With PET-OMAD-S (machine-learned potential), we obtain for cubic Sr4TeS3 [Pm-3m, cubic] an incompressibility of 46 GPa.
Calculations on γ-TiCu (biaxial ε∥ = -3.6%, (110) plane) with PBE yield an average volume per atom of 13.8 Å^3/atom. In experiments on unstrained TiCu (P4/nmm), the volume is 14.22 Å³/atom (diffraction).
Calculations on beta-SrCN2 [R-3m] (+0.8% biaxial strain in the (0001) plane) with HSE06@PBE yield a calculated lowest direct bandgap of 5.349 eV.
Calculations on Si2GeSn [P-4m2] (-1% biaxial strain in the (001) plane) with PBEsol (remark: doubtful: the gap is so narrow that the bands may be crossed or inverted) yield a calculated lowest direct bandgap of 0.189 eV.
With PBEsol, we obtain for cubic InAl3Sb4 [P-43m, cubic] a ν (Hill average) of 0.280, an empirical-model Hv of 3.969 GPa, a longitudinal wave speed cL in a polycrystal of 4.303 km s⁻¹, a polycrystalline shear wave velocity of 2.380 km s⁻¹ and an elastic-constant Debye temperature TD of 252.6 K.
Calculations on CsRb3F4 [Pm-3m] with PBEsol yield a density of 4.141 g cm⁻³, a mean distance to the closest neighbouring atom of 2.857 Å, an a of 5.714 Å, an average distance d_avg from Cs to the 6 nearest atoms of 2.857 Å and an average distance d_avg from Rb to the 6 nearest atoms of 2.857 Å.
With LDA, we obtain for antifluorite Rb2S [Fm-3m, cubic] (at 2 GPa) a conduction-band effective mass of 0.32 m_0.
With PET-OMAD-S (machine-learned potential), we obtain for nickeline (NiAs) [P63/mmc, hexagonal] (at 4 GPa) a Voigt–Reuss–Hill shear modulus of 45.70 GPa, a modulus of elasticity (Hill average) of 125.1 GPa, an elastic stiffness constant C11 of 207.3 GPa, an elastic stiffness constant C12 of 144.6 GPa, an elastic stiffness constant C13 of 123.8 GPa and an elastic stiffness constant C33 of 234.9 GPa.
Calculations on calcite CaCO3 [R-3c, rhombohedral] with PBEsol yield an a of 5.007 Å, a lattice parameter c of 16.86 Å, a density of 2.725 g cm⁻³, a mean distance to the closest neighbouring atom of 1.506 Å, a smallest first-neighbour distance of oxygen of 1.295 Å and a longest center-to-vertex distance in the O coordination polyhedron of 1.295 Å. Measurements on it find a = 4.99, c = 17.06 Å (calcite) and a density of 2.71 g/cm³ (trigonal (marble)).
Calculations on A15 Ta3Au with r2SCAN yield an average DOS within approximately ±0.2 eV of the Fermi level of 1.362 states/eV per atom.
With r2SCAN, we obtain for rhombohedral K2SrC2O6 [R-3m, rhombohedral] (with the lattice vectors of K2CaC2O6) a mean distance to the closest neighbouring atom of 1.666 Å and an average distance from the Sr site to its 6 nearest neighbors of 2.404 Å.
Calculations on orthorhombic GeSi3 [Fmm2, orthorhombic] with LAK yield a calculated VBM–CBM gap of 0.69 eV.